formula, space group, system, method, remark, result, observed
CoAl8, I4/mmm, -, HSE06, -, density of states within about 0.2 eV of the Fermi energy 0.449 states/eV per atom, -
Sc4AsSe4, C2/m, on the lattice of Sc4AsTe4, rVV10, -, density of states within about 0.2 eV of the Fermi energy 0.430 states/eV per atom, -
Mn3STe2, Imm2, at the lattice parameters of Zn3STe2, r2SCAN, -, density of states within about 0.2 eV of the Fermi energy 0.221 states/eV per atom; spin polarisation in the vicinity of the Fermi level -61.33 %; largest on-site spin moment 4.418 μB, -
Zr2TiWSi4, Pm, -, r2SCAN, -, density of states within about 0.2 eV of the Fermi energy 0.474 states/eV per atom, -
MnCo3Pd, Imm2, -, r²SCAN-L, -, density of states within about 0.2 eV of the Fermi energy 1.274 states/eV per atom; spin polarisation in the vicinity of the Fermi level -5.27 %; largest on-site spin moment 2.495 μB, -
Sr4AuZn3, Pmm2, -, HSE12, -, density of states within about 0.2 eV of the Fermi energy 0.632 states/eV per atom, -
LuPt7, Fm-3m, -, HSE06, doubtful, density of states within about 0.2 eV of the Fermi energy 0.765 states/eV per atom, -
TaTi2S2Se4, Cm, at the lattice parameters of TaSn2S2Se4, r²SCAN+D3(BJ), -, density of states within about 0.2 eV of the Fermi energy 0.458 states/eV per atom; spin polarisation in the vicinity of the Fermi level 97.42 %; largest on-site spin moment 0.421 μB, -
CoAu2Pd, P4/mmm, -, TASK, -, density of states within about 0.2 eV of the Fermi energy 0.524 states/eV per atom; Fermi-surface average of v_F 4.633 10⁵ m/s; spin polarisation in the vicinity of the Fermi level -40.44 %; largest on-site spin moment 2.164 μB, -
TiNb3CN3, P3m1, -, LDA, -, density of states within about 0.2 eV of the Fermi energy 0.440 states/eV per atom, -
Sc2TeS, R-3m, -, PBEsol+SOC, -, density of states within about 0.2 eV of the Fermi energy 0.461 states/eV per atom, -
CoPtPd2Si5, P3m1, -, HSEsol+SOC, -, density of states within about 0.2 eV of the Fermi energy 0.277 states/eV per atom, -
RuCu2, Cmcm, -, r²SCAN-L, -, density of states within about 0.2 eV of the Fermi energy 1.024 states/eV per atom, -
Ge7Si2C, R3m, -, LDA, -, density of states within about 0.2 eV of the Fermi energy 0.076 states/eV per atom, -
IrAgCuAl5, P3m1, -, OFR2, -, density of states within about 0.2 eV of the Fermi energy 0.327 states/eV per atom, -
La6FeCoSn2, I4mm, "under uniaxial strain of -3% in the [100] direction, other dimensions fixed", optB88-vdW, -, density of states within about 0.2 eV of the Fermi energy 0.662 states/eV per atom, -
HfTa4W5, P4/mmm, -, LDA (VWN), -, density of states within about 0.2 eV of the Fermi energy 0.888 states/eV per atom, -
Fe4Co3Pt, I4/mmm, -, BEEF-vdW, -, density of states within about 0.2 eV of the Fermi energy 0.800 states/eV per atom; spin polarisation in the vicinity of the Fermi level -67.64 %; largest on-site spin moment 2.744 μB, -
ThCuPO, P4/nmm, (110)-plane biaxial strain: -1%, HSE06, -, density of states within about 0.2 eV of the Fermi energy 0.021 states/eV per atom, -
HfNbAg, I4mm, at the lattice parameters of HfZrAg, LDA, -, density of states within about 0.2 eV of the Fermi energy 1.376 states/eV per atom; Fermi-surface average of v_F 2.540 10⁵ m/s, -
Co2CuIn2, I4/mmm, uniaxially strained by -2.4% along [100], vdW-DF2, -, density of states within about 0.2 eV of the Fermi energy 0.877 states/eV per atom; spin polarisation in the vicinity of the Fermi level -59.29 %; largest on-site spin moment 1.377 μB, -
Ta2Nb4FeIr, Pm, on the lattice of Ta2V4FeIr, PBEsol, -, density of states within about 0.2 eV of the Fermi energy 0.703 states/eV per atom, -
TaMo2Si2C5, P3m1, -, r2SCAN, -, density of states within about 0.2 eV of the Fermi energy 0.537 states/eV per atom, -
W4Ru5Al, P4/mmm, at the lattice parameters of Ta4Ru5Al, PBEsol, -, density of states within about 0.2 eV of the Fermi energy 1.122 states/eV per atom, -
Ru4Pt, Immm, -, LDA, -, density of states within about 0.2 eV of the Fermi energy 0.864 states/eV per atom, -
V2CSb, P63/mmc, +3% biaxial strain in the (0001) plane, v2-sregTM, -, density of states within about 0.2 eV of the Fermi energy 0.956 states/eV per atom, -
Cd2SnS3, Immm, -, r2SCAN, -, density of states within about 0.2 eV of the Fermi energy 0.088 states/eV per atom, -
VIrRhCo, Pmmm, at 2 GPa, v2-sregTM, -, density of states within about 0.2 eV of the Fermi energy 0.552 states/eV per atom; Fermi-surface average of v_F 4.305 10⁵ m/s, -
CuGaSeTe, R3m, -, r²SCAN+D3(BJ), -, density of states within about 0.2 eV of the Fermi energy 0.494 states/eV per atom, -
MnTe, P63/mmc, (0001)-plane biaxial strain: +1%, LDA, -, density of states within about 0.2 eV of the Fermi energy 0.573 states/eV per atom; Fermi-surface average of v_F 2.719 10⁵ m/s; largest on-site spin moment 3.530 μB; strain energy 1.182 meV per atom; mean in-plane stress (negative in compression) 0.868 GPa, "unstrained MnTe (P63/mmc): ordered moment 4.35 μB (single crystal, for Mn, single-crystal neutron diffraction at 90 K)"
BaAuP, P-6m2, +1.5% uniaxial strain along [0001], PBEsol, -, density of states within about 0.2 eV of the Fermi energy 0.199 states/eV per atom; strain energy 1.424 meV per atom; axial stress under uniaxial loading (tensile positive) 1.104 GPa, -
Ni3Au, P63/mmc, -, LDA (VWN), -, density of states within about 0.2 eV of the Fermi energy 1.918 states/eV per atom; spin polarisation in the vicinity of the Fermi level -76.50 %; largest on-site spin moment 0.517 μB, -